Calculated properties

Calculations on Ga3SiCN3 in Pmn21, #31 with r2SCAN+rVV10 yield an atomic volume of 11.0 Å³ per atom.
Calculations on K6CdTe4 in P63mc with r2SCAN+rVV10 yield an atomic volume of 39.3 Å³ per atom.
With r2SCAN meta-GGA, we obtain for AlNb2TaB8 in P6/mmm, #191 an atomic volume of 9.1 Å³ per atom.
In the lab, MoTe2 (P63/mmc) shows a volume of 24.96 Å³/atom (diffraction). Calculations on molybdenum ditelluride in P63/mmc, #194 with HSE06+D3 yield an atomic volume of 22.9 Å³ per atom.
Calculations on Al8In23YP32 in P-42m, #111 with r2SCANh yield an atomic volume of 24.3 Å³ per atom.
Calculations on Cs4ZnP2 in R-3m with r2SCAN meta-GGA yield an atomic volume of 43.2 Å³ per atom.
Calculations on PtIn in P6/mmm (no spin) with r2SCAN meta-GGA yield an atomic volume of 20.5 Å³ per atom.
With r2SCAN meta-GGA, we obtain for HgBa2O3 in R-3m, #166 an atomic volume of 22.7 Å³ per atom.